First-principles data

Crystal	Symmetry	System	Theory	Remark	Result	observed
MoBa3O6	C2/m	+1.5% biaxial strain in the (001) plane	HSE06	-	calculated smallest direct gap 3.727 eV; energy relative to the unstrained cell 2.505 meV/atom; mean in-plane stress, positive in tension 1.585 GPa	-
Mo2S2SeTe	Cm	-	HSEsol	-	calculated smallest direct gap 1.796 eV	-
Hg2AgBSe2S2	Pmn21	-	HSE06	-	calculated smallest direct gap 1.213 eV	-
wurtzite CdO	-	-	TASK	-	calculated smallest direct gap 0.972 eV	CdO (rock salt, Fm-3m): smallest direct gap = 2.3 eV
Be3HgSTe3	Amm2	-	HSE06	-	calculated smallest direct gap 1.534 eV; hole mass (harmonic mean over directions) 0.290 m_e	-
KCl2	I4/mmm	on the lattice of RbCl2	HSE06	-	calculated smallest direct gap 4.471 eV	-
GaAlSrB2O7	R3	-	HSE06	-	calculated smallest direct gap 6.125 eV	-
CaK2Cl4	C2/m	-	GW (G0W0 from r2SCAN)	-	calculated smallest direct gap 8.170 eV	-
PbBeN2	I-42d	-	LDA	-	calculated smallest direct gap 0.221 eV	-
Zn2CdBeS4	Cm	-	HSE06	-	calculated smallest direct gap 3.232 eV	-
Cs3Li3Sb2	R-3m	-	WC	-	calculated smallest direct gap 1.347 eV	-
In3Hg2Cu3Te8	P-4	-	PBE0	-	calculated smallest direct gap 1.315 eV	-
Sb2S2Se	R-3m	-	r2SCANh	-	calculated smallest direct gap 1.163 eV	Sb2S2Se (alloy, Pnma): band gap = 1.42 eV (film, optical transmission)
AuCuF6	R-3	+4.5% shear strain between [0001] and [11-20]	HSE06	doubtful	calculated smallest direct gap 0.753 eV	-
Al2TlIn2Sb5	Imm2	-	HSE06	-	calculated smallest direct gap 0.474 eV	-
ZnPb4S4Te	Imm2	-	r2SCANh	-	calculated smallest direct gap 1.102 eV	-
ordered In0.25Ga0.75N	Pm	-	LDA	-	calculated smallest direct gap 1.099 eV	In0.25Ga0.75N (alloy, wurtzite, P63mc): band gap = 2.71 eV (film, spectroscopic ellipsometry)
LiLa2NbO6	P21/c	-0.5% biaxial strain in the (001) plane	HSE06	-	calculated smallest direct gap 5.174 eV	-
RbCsTe	P4/nmm	-3% biaxial strain in the (001) plane	r2SCAN	-	calculated smallest direct gap 2.276 eV	-
chalcopyrite MgSiN2	I-42d	-	mBJ	-	calculated smallest direct gap 5.380 eV	MgSiN2 (Pna21): smallest direct gap = 6.35 eV (film, optical transmittance)
Be2LiNaSb2	P-3m1	+2.4% uniaxial strain along [11-20]	GW (G0W0 from HSE06)	-	calculated smallest direct gap 2.117 eV	-
TiK3NaS4	P-43m	-	HSE06	-	calculated smallest direct gap 2.500 eV	-
ZnBeMg2Se4	I-42m	-	GLLB-SC	-	calculated smallest direct gap 3.881 eV	-
Cs2SeI4	I4/mmm	-	HSE06	-	calculated smallest direct gap 2.655 eV; shear modulus (Hill average) 3.62 GPa; Young's modulus (Hill average) 9.11 GPa; elastic constant C11 10.44 GPa; elastic constant C12 3.28 GPa; elastic constant C13 4.43 GPa	-
Al2B3N5	R3m	-	DD-RSH-CAM	-	calculated smallest direct gap 6.104 eV	-
AgZn2AlO4	I-42m	-	HISS	-	calculated smallest direct gap 3.338 eV; hole mass (harmonic mean over directions) 1.997 m_e	-
Sn2LaKO6	C2/m	on the lattice of KLaTi2O6	HSE06	-	calculated smallest direct gap 4.791 eV	-
PtF4	Fdd2	-	PBEsol	-	calculated smallest direct gap 1.337 eV	-
Rb2TaSBr5	I4mm	on the lattice of Cs2TaSBr5	DD-r2SCANH	-	calculated smallest direct gap 4.268 eV	-
Al2AuLiS4	I-4	-	DSH	-	calculated smallest direct gap 4.037 eV	-
B1 CdS	-	-	N12	-	calculated smallest direct gap 1.968 eV	CdS (hexagonal, P63mc): band gap = 2.42 eV
Pb4GeSe3Te2	R3m	-	HSE06	doubtful: the cells may differ in a second way, such as a distortion that only some of them made, so their differences needn't come from the stated change	calculated smallest direct gap 0.605 eV	-